Computed values

At the r²SCAN level, tetragonal MnFePt4Ga2 (space group P4/mmm) shows a volume per atom of 14.4 Å³ per atom. According to rSCAN, orthorhombic Sn2PbCdS4 (space group Cmmm) (remark: doubtful: it includes the strain energy of another functional's geometry) has a formation enthalpy of -0.54 eV per atom. At the BEEF-vdW level, monoclinic TlHCl2 (space group P2_1/m) (remark: doubtful: it relaxed to a cell whose proportions differ from the given one's by over 8%) shows a directional harmonic mean hole mass ⟨1/m_h*⟩⁻¹ of 1.217 m₀. According to HSE06+D3, C4H2N4S4 (space group C2/c) (at 1.5 GPa) (remark: doubtful) has a directional harmonic mean hole mass ⟨1/m_h*⟩⁻¹ of 3.818 m₀. According to SevenNet-l3i5 (machine-learned potential), hexagonal LaIrAl (space group P-62m) (remark: without LO-TO splitting) has a maximum zone-center phonon frequency (no LO-TO splitting) of 284 cm^-1. According to GGA-PBEsol, cubic TiMo15 (space group Pm-3m) has a lowest q = 0 optical phonon frequency ν_opt (minus sign if imaginary) of 151.1 cm^-1. According to GGA-PBEsol, orthorhombic Nb3GaN (space group Cmcm) has a DOS near E_F (about ±0.2 eV) of 0.497 states/eV per atom, a shear modulus (VRH average) of 102.3 GPa, an E_VRH of 266.0 GPa, a Hill-averaged Poisson ratio of 0.300, a polycrystalline longitudinal elastic wave velocity v_l of 6.510 km s⁻¹ and a transverse elastic wave velocity in the polycrystal of 3.479 km s⁻¹. At the r²SCAN level, rhombohedral CuHfF6 (space group R-3) shows a net magnetization of 0.12 μB/atom. According to PBEsol+DMFT, orthorhombic PtNi (space group Pmmn) (uniaxial strain ε = -2% along [001]) has a max. long-lived d moment (PM state) of 0.336 μB, a maximum short-time (τ = 0) d-shell moment of 1.060 μB and a m*/m_band of 1.671. At the HSE06+D3(BJ) level, C28H24N2O4S4 (space group P-1) (at 2 GPa) shows an average electron effective mass of 1.57 m₀. According to AM05, tetragonal Sn3Bi (space group I-42d) has a volume per atom of 28.9 Å³ per atom. At the HSE level, MnAlGe (space group Pmmn) (spins parallel) shows a calculated energy band gap of 0.00 eV. In experiments on MnAlGe (P4/nmm), the band gap is 0 eV (metallic, no gap). According to LDA, Bi2OS2 (space group P4/nmm) has a directional harmonic mean hole mass ⟨1/m_h*⟩⁻¹ of 0.182 m₀. At the rev-vdW-DF2 level, an ultrathin sheet of tin(IV) sulfide shows an average in-plane Young's modulus Y_2D of 66.44 N/m. At the PET-OMat-S (machine-learned potential) level, Ba5SrTi4O14 (space group Amm2) (at 1.5 GPa) shows a volume per atom of 14.3 Å³ per atom. At the rMGGAC level, tetragonal BaPbMo2O8 (space group I-4) shows a calculated energy band gap of 3.69 eV.